Task: estimate the GGA-PBEsol result for CsTlBr3 (space group Fm-3m).
Answer: formation energy -1.5 eV per atom

Q: What does LDA give for ZrTaAlC (space group P-6m2)?
A: The density of states within about 0.4 eV of the Fermi level is 0.334 states/eV per atom.

Task: estimate the GGA-PBE result for ordered Na0.5Li0.5Cl0.5Br0.5 (space group R3m) (-1.5% uniaxial strain along [0001]) (remark: without LO-TO splitting).
Answer: highest zone-center phonon 289 cm⁻¹

Task: estimate the GGA-PBEsol result for MgFeGa4O8 (space group F-43m) (at 9 GPa).
Answer: largest spin moment on one atom 3.100 μB

Q: What does LDA give for Mn3Fe3Sn2 (space group P-6m2)?
A: The volume is 13 Å³ per atom.

Task: estimate the GGA-PBE result for zinc-blende CdTe (space group F-43m).
Answer: volume 36 Å³ per atom
Experimentally, it has a volume of 34.01 Å³/atom (diffraction).

Task: estimate the SevenNet-0+D3(BJ) (machine-learned potential) result for MgGeO3 (space group R32).
Answer: shear modulus (Hill average) 90.66 GPa, Young's modulus (Hill average) 231.5 GPa, elastic constant C11 301.6 GPa, elastic constant C12 133.5 GPa, elastic constant C13 96.04 GPa and elastic constant C33 302.9 GPa

Q: What does LAK give for Na2SnMoO6 (space group R-3)?
A: The hole mass (harmonic mean over directions) is 3.091 m_e.

Task: estimate the GGA-PBEsol result for Heusler MnFe2Al (space group Fm-3m) (+0.8% uniaxial strain along [110]) (remark: not the ground state; doubtful).
Answer: density of states within about 0.2 eV of the Fermi level 0.452 states/eV per atom and spin polarisation near the Fermi level 82.11 %

Q: What does LAK give for ordered Al0.5In1.5O3 (space group R-3)?
A: The electron effective mass is 0.25 electron masses.

Q: What does GGA-PBE give for ordered Sn1.5Ge0.5C (space group P3m1) (at 8 GPa)?
A: The density of states within about 0.4 eV of the Fermi level is 0.183 states/eV per atom.

Task: estimate the GGA-PBE result for mixed-valence perovskite CsAuCl3 (+2.4% uniaxial strain along [001], other dimensions held).
Answer: energy relative to the unstrained cell 1.226 meV/atom and uniaxial stress, positive in tension 0.479 GPa

Task: estimate the GGA-PBEsol result for ordered In0.5Sc0.5N (space group P3m1).
Answer: lattice constant a 3.536 Å, lattice constant c 5.461 Å, density 5.274 g/cm³, mean distance to the nearest neighbour 2.111 Å, shortest distance from N to its first shell of neighbours 2.094 Å and longest distance from N to its first shell of neighbours 2.178 Å

Q: What does r²SCAN give for rutile-type RuO2?
A: The bulk modulus is 286 GPa.
Measurements on it find a bulk modulus of 270 GPa (rutile, K' assumed 4).

Task: estimate the AM05 result for PdPtGe2 (space group P4mm) (started as Pmm2) (remark: doubtful: it includes the strain energy of another functional's geometry).
Answer: formation energy -0.4 eV per atom

Task: estimate the LDA result for B2 RhAl (space group Pm-3m).
Answer: bulk modulus 227 GPa

Task: estimate the PBE+D3(BJ) result for a sheet of BeSiCTe (remark: doubtful).
Answer: ionization energy 4.5 eV

Q: What does rSCAN give for WGe2 (space group I4/mmm)?
A: The calculated band gap is 0.0 eV.

Task: estimate the GGA-PBE result for LaYCuO4 (space group Aem2) (+1.2% biaxial strain in the (010) plane).
Answer: longest distance from La to its first shell of neighbours 2.936 Å and strain normal to the (010) plane -1.066 %

Q: What does PW91 give for CsMn2P2 (space group I4/mmm) (+0.8% biaxial strain in the (001) plane)?
A: The density of states within about 0.2 eV of the Fermi level is 0.738 states/eV per atom, the spin polarisation near the Fermi level is -71.84 %, the largest spin moment on one atom is 1.763 μB, the energy relative to the unstrained cell is 0.881 meV/atom and the mean in-plane stress, positive in tension is 0.830 GPa.
When unstrained CsMn2P2 (I4/mmm) is measured, the ordered moment is 2.94 μB (for Mn, 3.5 K, neutron powder diffraction).

Task: estimate the PBE+D3(BJ)-ATM result for rutile TiO2 (space group P42/mnm) (-2.4% uniaxial strain along [001], other dimensions held) (remark: doubtful).
Answer: electron effective mass 0.81 electron masses
In the lab, unstrained TiO2 (anatase, I41/amd) shows an electron mass of 1 m_e (single crystal).

Task: estimate the PET-MAD-S 1.6 (machine-learned potential) result for Mg2Pb3S4Se (space group Imm2) (+2% biaxial strain in the (001) plane).
Answer: energy relative to the unstrained cell 5.832 meV/atom and mean in-plane stress, positive in tension 1.927 GPa

Q: What does GGA-PBE give for a sheet of WSTe (remark: doubtful)?
A: The electron affinity is 3.1 eV.

Q: What does PBE0 give for K5AuO2I2 (space group Pbam) (at 2 GPa)?
A: The calculated smallest direct gap is 4.532 eV.

Q: What does r²SCAN give for RbScCoF6 (space group Imma)?
A: The magnetic moment is 0.0 μB per atom.

Q: What does GGA-PBEsol give for Sc2AlN3 (space group C2/m) (-4.5% uniaxial strain along [100])?
A: The longest distance from N to its first shell of neighbours is 2.282 Å and the mean transverse strain is 0.966 %.

Q: What does MACE-MPA-0 (machine-learned potential) give for AcN (space group P63mc)?
A: The volume is 25 Å³ per atom.

Task: estimate the GGA-PBEsol result for Au2Ge (space group P63/mmc).
Answer: density of states within about 0.2 eV of the Fermi level 0.280 states/eV per atom

Q: What does LAK give for a freestanding sheet of RuNiCl6 (+1% biaxial strain in its plane)?
A: The ionization energy is 6.7 eV.

Q: What does LDA give for MgCdHgSe3 (space group P3m1) (remark: without LO-TO splitting)?
A: The highest zone-center phonon is 290 cm⁻¹.

Q: What does GGA-PBEsol give for Ti2MoN3 (space group I4/mmm) (at 12 GPa)?
A: The density of states within about 0.2 eV of the Fermi level is 0.501 states/eV per atom.

Task: estimate the optB88-vdW result for ordered AlSb0.75P0.25 (space group P-43m).
Answer: calculated smallest direct gap 1.058 eV